[DFT-HSE06] (100)-oriented tetragonal Cd1 Rb2 Sn1 Te4 surface (#121), 4.4-Å-thick slab: conduction band minimum below the vacuum level = 3.38 eV
[SevenNet-0 (machine-learned potential)] Mg3IrZn8 (P3m1), Ag substituting for Mg (next to 4 Mg and 12 Zn), 1 in 9: energy of substitution = 0.02 eV
[DFT (LDA)] Cu2ZnGeTe4 (I-4), Nb substituting for Cu (site 2 of 2), 1 in 8 (remark: doubtful: the moment doesn't fit the electron count, so bands are partly filled on this k-mesh): net spin magnetisation per cell = 0.672 μ_B, highest spin moment of any atom = 0.432 μ_B
[BEEF-vdW] (100)-oriented orthorhombic Nb1 Ni4 surface (#74), 7.6-Å-thick slab: DOS within ~0.2 eV of EF = 0.993 states/eV per atom
[PBE0] tetragonal SrTiO3 (I4/mcm), Ce substituting for Ti, 1 in 8: calculated width of the largest electronic gap close to EF = 4.228 eV, calculated energy gap between occupied and unoccupied states = 4.228 eV [measured: undoped SrTiO3 (perovskite, I4/mcm): band gap 3.26 eV (single crystal, 3 K, optical absorption)]
[DFT-r2SCAN] tetragonal Bi1 In3 Te2 (#139), tin incorporated on the indium sublattice (next to 4 Bi and 2 Te), 1 in every 15 substituted: DOS within ~0.4 eV of EF = 0.346 states/eV per atom
[DFT-r2SCAN] tetragonal Cu1 Ge1 Zr1 (#129), nickel incorporated on the copper sublattice, 1 in every 8 substituted: energy of substitution = -0.37 eV
[DFT-r2SCAN] L12 TaCo3 (Pm-3m), W substituting for Ta, 12.5% W: DOS within ~0.4 eV of EF = 0.783 states/eV per atom
[vdW-DF-cx] Hf3 Se10 Ti1 Zr1, 2D sheet: valence band maximum below the vacuum level = 5.70 eV
[r²SCAN+rVV10] orthorhombic Al1 Pd4 Ti3 (#51): DOS within ~0.4 eV of EF = 0.784 states/eV per atom, spin polarization around the Fermi energy = 22.89 %, highest spin moment of any atom = 0.882 μ_B
[DFT-r2SCAN] Y3Ni2CuAl3, (10-10) film, about 12 Å thick (on the ordered crystal's own axes), with Sc for the outermost Y: DOS within ~0.2 eV of EF = 0.752 states/eV per atom
[DFT-r2SCAN] monoclinic Al1 Ga1 Ni8 Sb2 Zr4 (#12): ρ_calc = 8.047 g/cc, average nearest-neighbor distance ⟨dNN⟩ = 2.530 Å, lattice parameter along the a axis = 17.86 Å, lattice constant b = 4.136 Å, cell parameter along the c axis = 7.166 Å, conventional unit-cell parameter β = 113.7 degrees
[DFT-HSE06] orthorhombic Ge1 O8 Si1 Sr4 (#65): effective mass of electrons = 0.41 mₑ
[GFN1-xTB (tight binding)] monoclinic Nb4 S2 Se2 Ta1 (#12): DOS within ~0.4 eV of EF = 1.362 states/eV per atom
[DFT-r2SCAN] cubic Co1 Rh2 S4 (#227), arsenic incorporated on the sulfur sublattice, 6.25% As substitution: DOS within ~0.4 eV of EF = 0.583 states/eV per atom
[HSE06+D3] orthorhombic Al1 Au2 Ga1 S4 (#23): polycrystalline shear modulus in the Voigt-Reuss-Hill approximation = 15.15 GPa, Hill-averaged Young's modulus = 37.69 GPa, mixing enthalpy with respect to Ibam AuAlS2 and Ibam AuGaS2 = 1.854 meV per atom, polycrystalline Poisson's ratio ν (Hill average) = 0.244